Simulation summary

Crystal	Symmetry	System	experiment	Theory	Result
cubic BiIrLu	F-43m	-	-	PBE	magnetization M 0.00 μB per atom
monoclinic AuLiTe4	P2/c	-	-	r2SCAN+rVV10	density 6.85 g/cm3; energy relative to the most stable decomposition products 27 meV/atom; cohesive energy (E_coh) 2.88 eV per atom
monoclinic Cs2Hg3I8·H2O	Cm	-	volume = 36.67 Å³/atom (296 K, diffraction)	r2SCAN+rVV10	mean atomic volume 36.5 Å³ per atom
tetragonal MnNaS2	I-42d	-	-	r2SCAN	energy relative to the most stable decomposition products 126 meV/atom
KMn2F6	Fm-3m	-	-	r2SCAN+U	maximum local moment m_max 3.87 μB; saturation magnetization 0.81 T; absolute value of the spin polarization at EF 100 %; energy change from FM to the most stable non-FM ordering 17.9 meV per magnetic atom
orthorhombic CuS2	Pnma	spin polarisation off	CuS2 (P21): volume = 15.46 Å³/atom (293 K, diffraction)	r2SCAN	mean atomic volume 18.9 Å³ per atom
cubic CrCuK2F6	Fm-3m	-	-	r2SCAN+U	mean atomic volume 13.6 Å³ per atom
monoclinic NiAgF5	C2/c	-	-	r2SCAN+U	mean atomic volume 13.2 Å³ per atom
cubic BiAgO3	Im-3	-	-	r2SCAN	formation enthalpy -0.69 eV per atom
orthorhombic CaSr4Sb4	Cmce	-	-	r2SCAN+rVV10	magnetization M 0.00 μB per atom
cubic Zn3V (111)	Pm-3m	-	-	r2SCAN	surface energy γ 1.95 J m-2
tetragonal Co2LaBaO6	P4/nmm	-	-	r2SCAN	calculated E_gap 0.15 eV
tetragonal Be3Ba2O5	P-42_1m	-	-	r2SCAN	formation enthalpy -2.81 eV per atom
orthorhombic CuLiAsO4	Imma	-	-	r2SCAN	density 5.00 g/cm3; energy relative to the most stable decomposition products 43 meV/atom; cohesive energy (E_coh) 4.23 eV per atom
In5S8	F-43m	-	-	r2SCAN	maximum local moment m_max 0.18 μB; saturation magnetization 0.04 T; absolute value of the spin polarization at EF 96 %; energy change from FM to the most stable non-FM ordering 10 meV per magnetic atom
rhombohedral Ir4LaCa	R-3m	-	-	r2SCAN	calculated E_gap 0.00 eV